Simulation summary

Calculations on ordered CdS0.25Se0.5Te0.25 (P-4m2) (at 2 GPa) with DFT-r2SCAN yield a volume of 28 Å³/atom.

With vdW-DF2, we obtain for ordered Hf0.5Zr0.5S1.5Te0.5 (P3m1) a volume of 27 Å³/atom.

Calculations on Ba2AlTaO6 (Fm-3m) with DFT-PBEsol yield a volume of 13 Å³/atom.

Calculations on KScPo2 (P6_3/mmc) with vdW-DF-C09 yield a volume of 34 Å³/atom.

Calculations on La2YScO6 (P1) with DFT-r2SCAN yield a volume of 16 Å³/atom.

With CHGNet 0.3.0 (machine-learned potential), we obtain for CaAlGa3O7 (P1) a volume of 14 Å³/atom.

With optB88-vdW, we obtain for WMnFeAl (F-43m) (-1% biaxial strain in the (001) plane) a volume of 12 Å³/atom.

Calculations on Ti2Fe3S4 (Cm) with PET-OMat-S (machine-learned potential) yield a volume of 15 Å³/atom.

Calculations on SnGeO4 (Pmmm) (+4.5% uniaxial strain along [100]) with DFT-HSE06 yield a volume of 11 Å³/atom.

Calculations on SrGa2Si2 (P-3m1) with PET-OMat-S (machine-learned potential) yield a volume of 23 Å³/atom.

With DFT-r2SCAN, we obtain for ZrMoGe4 (Cmmm) a volume of 17 Å³/atom.

Calculations on galena (PbS) (Fm-3m) (-2% biaxial strain in the (111) plane) with WC yield a volume of 26 Å³/atom. Measurements on unstrained PbS (Fm-3m) find a volume of 25.91 Å³/atom (150 K, diffraction).

Calculations on Pb2CdSe2Te (P3m1) with MACE-MPA-0 (machine-learned potential) yield a volume of 30 Å³/atom.

Calculations on ordered ZnS0.5Te0.5 (P3m1) (-1.5% uniaxial strain along [0001]) with N12 yield a volume of 23 Å³/atom.

Calculations on Ta4W3Al (Pmmm) with r²SCAN+SOC yield a volume of 17 Å³/atom.

Calculations on ordered GaP0.6Sb0.4 (R3m) (+1% biaxial strain in the (11-20) plane) with PET-OMat-S (machine-learned potential) yield a volume of 25 Å³/atom.